First-principles data

1. beta-Si3N4 (space group P63/m), started as P63/m: DFT-PBEsol frequency of the lowest Γ-point optical mode (negative values denote imaginary frequencies) 174.2 cm⁻¹, relative permittivity ε_r (electronic contribution, averaged over directions) 4.307, orientationally averaged refractive index in the long-wavelength limit 2.075, optical birefringence (extraordinary minus ordinary) 0.019 [experimental value: electronic permittivity = 4, refractive index = 2.05 (β, at 589 nm, in the basal plane)]